Crystal, Space group, Functional, Result, lab value
spinel CdGa2O4, Fd-3m, HSE06, calculated minimum direct energy gap 3.51 eV; calculated E_g^SOC 3.40 eV; theoretical density 6.57 g/cm3; energy relative to the most stable decomposition products -5 meV/atom, "band gap 3.5 eV (powder, diffuse reflectance), density 6.62 g/cm³ (spinel, X-ray density)"
Be1 S5 Zn4, I-4, HSE06, calculated minimum direct energy gap 3.87 eV, -